Simulation summary

- MgHg4STe4 (I-4m2), -1.5% biaxial strain in the (001) plane: N12 (remark: without LO-TO splitting) top optical phonon 260 cm⁻¹
- SnZn4S5 (Imm2): TASK calculated band gap 1.8 eV
- TaVSi4 (Cm), on the lattice of TaNbSi4: r2SCAN meta-GGA density of states within about 0.2 eV of the Fermi level 0.594 states/eV per atom, Drude plasma energy (mean over directions) 3.869 eV, resistivity times mean free path, ρλ (mean over directions) 14.47 10⁻¹⁶ Ω m²
- ordered Rb0.6K0.4I (Immm): SevenNet-l3i5+D3(BJ) (machine-learned potential) (remark: without LO-TO splitting) top optical phonon 150 cm⁻¹
- ScPdZnSn (F-43m): HSE06 hybrid DFT bulk modulus 101 GPa
- MoSnSSe3 (P3m1): HSE06 hybrid DFT density of states within about 0.2 eV of the Fermi level 0.223 states/eV per atom
- Al6WO12 (R-3), at 2 GPa: r2SCAN meta-GGA change in volume -0.812 %
- Mn2OsSi (Pmmm): r2SCAN meta-GGA (remark: doubtful) energy of formation -0.2 eV per atom
- CrFe2Ir9 (P-3m1): GGA-PBEsol longitudinal speed of sound in a polycrystal 5.237 km/s, transverse speed of sound in a polycrystal 3.264 km/s, elastic Debye temperature 450.5 K
- HfRuNiSi2 (I-4m2): GGA-PBEsol (remark: without LO-TO splitting) top optical phonon 542 cm⁻¹
- Ca2Rh3P (R-3m): BLYP energy of formation -0.8 eV per atom
- Ca3PCl3 (Pm), on the lattice of Cd3PCl3: GGA-PBEsol calculated band gap 1.9 eV
- SrBa2Zn2Ga2 (R-3m): OFR2 (remark: doubtful: it includes the strain energy of another functional's geometry) energy of formation -0.3 eV per atom
- ordered In0.8Ga0.2N (Imm2): PET-OMAD-S+D3(BJ) (machine-learned potential) lowest optical phonon at the zone centre (negative if imaginary) 74.30 cm⁻¹, mean lattice thermal conductivity at 300 K 49.01 W/(m K), mean lattice thermal conductivity at 300 K with a single isotope of each element 49.70 W/(m K) [measured: In0.8Ga0.2N (alloy, P63mc): thermal conductivity = 5.3 W/(m K) (film, 723 nm, 295 K, time-domain thermoreflectance)]
- CaGaH5 (P2_1), +1% biaxial strain in the (001) plane: DFT-LDA calculated smallest direct gap 2.317 eV
- chalcopyrite CdGeP2, +1% biaxial strain in the (001) plane, other dimensions held: PBE0 (remark: without LO-TO splitting) top optical phonon 386 cm⁻¹
- Mg2SeTe (I-42d), +0.75% biaxial strain in the (100) plane: GW (G0W0 from r2SCAN) calculated band gap 4.0 eV
- Cd2MgS2Se (Imm2): r2SCAN meta-GGA volume 26 Å³ per atom
- Ag2CdSnS2Se2 (Fmm2): r2SCAN meta-GGA hole mass (harmonic mean over directions) 0.188 m_e
- face-centered cubic Ir, +1.6% biaxial strain in the (111) plane: vdW-DF2 volume 16 Å³ per atom [measured: unstrained Ir (Fm-3m): volume = 14.15 Å³/atom (diffraction)]
- CaSnF6 (P312): GGA-PBEsol calculated band gap 5.5 eV
- Ba2SrO3 (Cmcm): mBEEF volume 20 Å³ per atom
- chalcopyrite ZnSnN2 (I-42d): r2SCAN meta-GGA lowest optical phonon at the zone centre (negative if imaginary) 141.4 cm⁻¹, mean lattice thermal conductivity at 300 K 46.68 W/(m K), lattice thermal conductivity across the c axis at 300 K 45.24 W/(m K), lattice thermal conductivity along the c axis at 300 K 49.57 W/(m K), mean lattice thermal conductivity at 300 K with a single isotope of each element 54.37 W/(m K)
- Ga2SbS4 (I4/m): HSE06 hybrid DFT (remark: doubtful: a missing or small moment may come from starting with too little spin, or none) density of states within about 0.2 eV of the Fermi level 0.659 states/eV per atom
- LuMgPO (R-3m): GGA-PBEsol elastic constant C13 59.87 GPa, elastic constant C33 155.0 GPa, elastic constant C44 71.98 GPa, Poisson's ratio (Hill average) 0.263, longitudinal speed of sound in a polycrystal 5.200 km/s, transverse speed of sound in a polycrystal 2.950 km/s
- RbYS2 (P63/mmc): rev-vdW-DF2 volume 27 Å³ per atom [measured: RbYS2 (R-3m): volume = 26.95 Å³/atom (302 K, diffraction)]
- ordered Pb2TeBr0.5Cl1.5 (Cm): rVV10 energy of formation -0.9 eV per atom
- AgHS (Aem2), +1.5% biaxial strain in the (100) plane: PET-OMat-S+D3(BJ) (machine-learned potential) volume 18 Å³ per atom
- Cu2InAlS4 (I-42m), -4.5% uniaxial strain along [001], other dimensions held: PET-OMAD-S (machine-learned potential) lowest optical phonon at the zone centre (negative if imaginary) 60.66 cm⁻¹
- Hf3N4 (C2/m), -0.75% biaxial strain in the (001) plane: r2SCAN meta-GGA energy relative to the unstrained cell 1.962 meV/atom, mean in-plane stress, positive in tension -3.228 GPa
- K2NaH2F (Cm), +1.2% biaxial strain in the (001) plane: GGA-PBEsol (remark: without LO-TO splitting) top optical phonon 874 cm⁻¹
- Fr2AgGaF6 (Fm-3m), +1.5% biaxial strain in the (111) plane: PET-MAD-S 1.6 (machine-learned potential) energy relative to the unstrained cell 1.404 meV/atom, mean in-plane stress, positive in tension 1.000 GPa